Simulation summary

We ran SevenNet-l3i5 (machine-learned potential) on MgFe<sub>2</sub>SiP [I4mm] and found that its formation energy is -0.5 eV/atom. When LuRuZn<sub>2</sub> [I4/mmm] is calculated with HSEsol, the density of states within about 0.2 eV of the Fermi level is 0.289 states/eV per atom and the mean Fermi velocity is 7.692 10⁵ m/s. We ran HISS on Be<sub>2</sub>Mg<sub>2</sub>STe<sub>3</sub> [Pmm2] and found that its volume is 25 Å³/atom. We ran HSE06 on HfZrB4 [Pmmm] (1 + 1 superlattice) and found that its computed band gap is 0.0 eV. We ran PBEsol on V<sub>3</sub>SnN [Pm-3m] and found that its formation energy is -0.6 eV/atom. We ran LDA on TiAuIn<sub>2</sub> [P4/mmm] and found that its density of states within about 0.2 eV of the Fermi level is 0.549 states/eV per atom and its mean Fermi velocity is 4.265 10⁵ m/s. We ran HSE06 on L12 FePd<sub>3</sub> (pressure: 10 GPa) and found that its density of states within about 0.2 eV of the Fermi level is 0.348 states/eV per atom, its spin polarisation near the Fermi level is -37.41 % and its largest spin moment on one atom is 3.809 μB. As measured, FePd3 (ordered, Pm-3m) at ambient pressure has an ordered moment of 3.1 μB (for Fe). We ran PBEsol on germanium-III (under biaxial strain of +3% in the (001) plane) and found that its energy relative to the unstrained cell is 16.67 meV/atom and its mean in-plane stress, positive in tension is 4.129 GPa. When 15R-zinc sulphide [R3m] (under biaxial strain of +1.6% in the (0001) plane) is calculated with PET-OMAD-S (machine-learned potential), the volume is 20 Å³/atom. When unstrained ZnS (15-layer polytype, R3m) is measured, the volume is 19.85 Å³/atom (diffraction). When VMoSi<sub>2</sub>C<sub>4</sub> [P3m1] is calculated with PBEsol, the bulk modulus is 224 GPa. When Zr<sub>2</sub>O [Pnnm] is calculated with PET-OMat-S (machine-learned potential), the volume is 16 Å³/atom. When CsNaHgSe2 [I-4m2] is calculated with PBEsol, the hole mass (harmonic mean over directions) is 0.240 m_e, the shear modulus (Hill average) is 12.11 GPa, the Young's modulus (Hill average) is 30.61 GPa, the elastic constant C11 is 47.80 GPa and the elastic constant C12 is 11.77 GPa. When NaMg<sub>4</sub>Sb<sub>3</sub> [R-3m] is calculated with GW (G₀W₀@HSE06), the computed smallest direct gap is 1.833 eV. When ScZn2 [P6/mmm] (-1% biaxial strain in the (0001) plane) is calculated with PET-OMat-S (machine-learned potential), the energy relative to the unstrained cell is 1.842 meV/atom and the mean in-plane stress, positive in tension is -1.761 GPa. We ran SevenNet-l3i5+D3(BJ) (machine-learned potential) on LaHfNbO<sub>6</sub> [P-31c] and found that its lowest optical phonon at the zone centre (negative if imaginary) is 68.12 cm⁻¹. We ran LDA (VWN) on YAuNi [Imma] and found that its density of states within about 0.2 eV of the Fermi level is 0.626 states/eV per atom. We ran SCAN on LaTeCl [Pnma] and found that its computed smallest direct gap is 1.246 eV. We ran LAK on YSeF (yttrium fluoroselenide) [P-6m2] and found that its electron effective mass is 0.36 m_e. We ran DD-r2SCANH on Al<sub>4</sub>CN<sub>2</sub>O [I-42m] (pressure: 3 GPa) and found that its computed band gap is 3.7 eV. When ZrRuIr<sub>6</sub> [P4/mmm] is calculated with MACE-MPA-0 (machine-learned potential), the elastic constant C44 is 220.4 GPa, the Poisson's ratio (Hill average) is 0.264, the longitudinal speed of sound in a polycrystal is 5.501 km/s, the transverse speed of sound in a polycrystal is 3.113 km/s and the elastic Debye temperature is 417.2 K. When TiNbAlN [P-6m2] is calculated with PET-MAD-S 1.6 (machine-learned potential), the elastic constant C44 is 134.5 GPa, the Poisson's ratio (Hill average) is 0.226, the longitudinal speed of sound in a polycrystal is 7.247 km/s, the transverse speed of sound in a polycrystal is 4.313 km/s and the elastic Debye temperature is 595.7 K. We ran OFR2 on Ta<sub>2</sub>NbMo<sub>3</sub> [R-3m] and found that its density of states within about 0.2 eV of the Fermi level is 0.698 states/eV per atom. We ran PET-MAD-S 1.6 (machine-learned potential) on Rb<sub>2</sub>HgF<sub>5</sub> [P4/mmm] (remark: without LO-TO splitting) and found that its highest zone-center phonon is 504 cm-1. We ran PET-MAD-S 1.6 (machine-learned potential) on BaCd<sub>2</sub>AuZn [I4mm] and found that its elastic constant C44 is 23.27 GPa, its Poisson's ratio (Hill average) is 0.360, its longitudinal speed of sound in a polycrystal is 2.908 km/s, its transverse speed of sound in a polycrystal is 1.358 km/s and its elastic Debye temperature is 155.2 K.